DFT results

Task: estimate the vdW-DF result for monoclinic HfO₄Zr (Pc, No. 7) (remark: doubtful: it includes the strain energy of another functional's geometry).
Answer: ΔHf -3.68 eV atom⁻¹

Q: What does r2SCAN give for LiCu2AsS4 (I-42m)?
A: The density is 3.722 g/cm³, the nearest-neighbor distance averaged over all atoms is 2.265 Å, the unit-cell parameter a is 5.449 Å, the c-axis lattice parameter is 10.14 Å and the average As-site bond length (4 nearest neighbors) is 2.222 Å.

Q: What does r2SCAN give for Ta2NbCN2 (Pm)?
A: The ΔHf is -1.03 eV atom⁻¹.

Task: estimate the r2SCAN result for orthorhombic Al₆CoIr₂NbTi₂ (Amm2, No. 38).
Answer: density of states within about 0.4 eV of the Fermi energy 0.471 states/eV per atom, Γ-point frequency of the computational cell's topmost phonon branch 387.6 1/cm and mixing enthalpy with respect to Cmmm Ti₃CoIr₂Al₆ and Cmmm Nb₃CoIr₂Al₆ -12.34 meV/atom

Task: estimate the PBEsol result for tetragonal LaO₄Ta (I4₁/a, No. 88) (remark: without LO-TO splitting).
Answer: ω_max(Γ) 808 1/cm
Experiment gives LaO4Ta (P21/c) a highest zone-centre phonon of 832 cm⁻¹ (polycrystal, 97.5% dense, infrared reflectivity fit).

Task: estimate the PBEsol result for monoclinic Al₄TaTi₃ (C2/m, No. 12).
Answer: lowest zone-centre optic mode frequency (negative when imaginary) 124.7 1/cm, λ 0.464 and electron MFP at room temperature 5.381 nm

Q: What does HSE06 give for Pb2SnS2Te (P-3m1) (-1.2% uniaxial strain along [0001])?
A: The calculated band gap is 0.49 eV.

Task: estimate the BEEF-vdW result for orthorhombic Cu₂Li₃ (Fmmm, No. 69).
Answer: mean atomic volume 15.1 A^3/atom

Task: estimate the MACE-MPA-0 (machine-learned potential) result for LaZn3Si (P4mm).
Answer: mean atomic volume 19.2 A^3/atom

Q: What does r2SCAN give for hexagonal BCa₃O₃P (P6₃/mmc, No. 194) (remark: doubtful)?
A: The average electron effective mass is 0.92 m_e.

Task: estimate the PBEsol result for monoclinic LaO₉Sc₅ (Cm, No. 8) (-2.4% uniaxial strain parallel to [010]).
Answer: calculated min. direct gap 3.280 eV

Task: estimate the OFR2 result for tetragonal Ge₂Si₃Sn (I4̄m2, No. 119) (under uniaxial strain of +2.4% in the [001] direction, other dimensions fixed).
Answer: E_strain 3.629 meV/atom and uniaxial stress (tension positive) 2.706 GPa